Computed values

Compound; Space group; Case; Theory; Remark; Result; measured
AuCuCl2; P3m1, #156; -; PET-OMat-S (machine-learned potential); without LO-TO splitting; maximum zone-center phonon frequency (no LO-TO splitting) 288 cm⁻¹; -
BiTe; Fm-3m, #225; (110)-plane biaxial strain: +0.5%; GFN1-xTB (tight binding); -; "E(ε) − E(0) 0.297 meV per atom; avg. in-plane stress (+ = tension) 0.320 GPa"; -
NiPd; R-3m, #166; -; PBEsol; -; net magnetic moment μ 0.5 Bohr magnetons per atom; -
GaAlN2; P3m1, #156; 50% unlike-species pairs, P3m1 ordering; LDA; -; energy difference ΔE with respect to the P3m1 arrangement having 33% dissimilar-atom pairs 0.132 meV per atom; -
layered hexagonal AlN; P63/mmc, #194; -; GW (G0W0 from PBE); -; theoretical band gap 5.0 eV; AlN (wurtzite, P63mc): band gap = 6.1 eV (0 K)
MgZnGe2O6; R3, #146; -; PBEsol; without LO-TO splitting; maximum zone-center phonon frequency (no LO-TO splitting) 680 cm⁻¹; -
Cs2MoNaF6; Fm-3m, #225; -; PBE; -; mean atomic volume 18 Å^3/atom; -
Ba2SrZr3O9; Pmm2, #25; -; rigid-ion Morse (force field); doubtful; "G_VRH 102.5 GPa; VRH Young's modulus 258.6 GPa; isotropic Poisson ratio (VRH) 0.262; aggregate compressional wave velocity V_P 7.337 km s⁻¹; v_t (polycrystal) 4.169 km s⁻¹; Debye temperature Θ_D from the average sound velocity 564.0 K"; -
ScAl3N4; Cm, #8; (100)-plane biaxial strain: +2%; r2SCAN; -; electron band mass 0.33 m_e; -
V5B2Si T2 phase; -; uniaxial strain ∥ [100]: +2.4%; r2SCAN; -; "average DOS within approximately ±0.4 eV of the Fermi level 0.444 states/eV per atom; E(ε) − E(0) 8.802 meV per atom; uniaxial stress (+ tensile, − compressive) 10.41 GPa"; -
Ti2Ta2NbVC6; Amm2, #38; uniaxially strained by -4.5% along [001], zero transverse strain; CHGNet 0.3.0 (machine-learned potential); -; "E(ε) − E(0) 29.59 meV per atom; uniaxial stress (+ tensile, − compressive) -22.19 GPa"; -
Cd2ZnTe3; P63mc, #186; -; bond-order (force field); -; mean atomic volume 32 Å^3/atom; -
Ca2Mn2N; P4/mmm, #123; (001)-plane biaxial strain: +0.5%; r²SCAN+rVV10; -; net magnetic moment μ 0.0 Bohr magnetons per atom; -
InAlSb2; I-42d; +2% biaxial strain in the (001) plane; PET-MAD-S 1.6+D3(BJ) (machine-learned potential); -; minimum optical phonon frequency ω_min at the Γ point (imaginary modes negative) 46.69 cm⁻¹; -
Cr2PI; Pmn21; -; SevenNet-l3i5 (machine-learned potential); "doubtful; without LO-TO splitting"; maximum zone-center phonon frequency (no LO-TO splitting) 483 cm⁻¹; -
RbCaBr2I; Pmma, #51; uniaxially strained by +2.4% along [001], zero transverse strain; PBE; -; electron band mass 0.36 m_e; -
Ag2GeS3; Cmc21, #36; -; r2SCAN; -; theoretical band gap 0.9 eV; optical gap = 2.04 eV (extrapolated as for an indirect gap, at an unstated temperature, by diffuse reflectance, on a polycrystalline sample)
SiO2; Ima2, #46; uniaxial strain ∥ [100]: +0.75%; PBEsol; -; "E(ε) − E(0) 0.037 meV per atom; uniaxial stress (+ tensile, − compressive) 0.122 GPa"; -
Pt5TlAs; P4/mmm; -; AM05; -; theoretical band gap 0.0 eV; -
W4S3Se4Te; P3m1, #156; under 1.5 GPa pressure; rev-vdW-DF2; -; mean atomic volume 20 Å^3/atom; -
BaSnTi2O6; P4/mmm, #123; -; MACE-MPA-0 (machine-learned potential); -; mean atomic volume 13 Å^3/atom; -
ScInN2; P4/mmm, #123; uniaxial strain ∥ [001]: +3%; PBEsol; -; mean atomic volume 12 Å^3/atom; -
LiAuF6; R-3, #148; (0001)-plane biaxial strain: +0.8%; SevenNet-0 (machine-learned potential); -; "E(ε) − E(0) 0.117 meV per atom; avg. in-plane stress (+ = tension) 0.167 GPa"; -
ScFeGa; Amm2, #38; -; PBE; -; heat of formation -0.4 eV/atom; -
Tl2ClBr; P4mm, #99; with the lattice vectors of Cs2ClBr; PBE; doubtful; harmonic average of the effective mass of holes over crystal directions 2.093 m_e; -
Pt3S2Se4; P-3m1; -1.5% uniaxial strain along [11-20]; optB88-vdW; doubtful; average DOS within approximately ±0.2 eV of the Fermi level 0.157 states/eV per atom; -
Cu3TaTe3Se; R3m; -2.4% biaxial strain in the (10-10) plane; r²SCAN0; -; theoretical band gap 2.4 eV; -
GdYSi4; I-4m2, #119; under +2.25% shear between [001] and [100]; PBEsol; -; net magnetic moment μ 1.1 Bohr magnetons per atom; -
Sc2GaP3; P-6m2, #187; -; LDA; -; heat of formation -0.9 eV/atom; -
HfTiS4; P2/m, #10; under +2.25% shear between [010] and [001]; CHGNet 0.3.0+D3(BJ) (machine-learned potential); without LO-TO splitting; maximum zone-center phonon frequency (no LO-TO splitting) 314 cm⁻¹; -
Cd3SnS4; Pm-3m, #221; -; PET-OMAD-S (machine-learned potential); -; mean atomic volume 20 Å^3/atom; -
LaNi2P2; I4/mmm; -; PET-OMat-S (machine-learned potential); -; heat of formation -1.0 eV/atom; -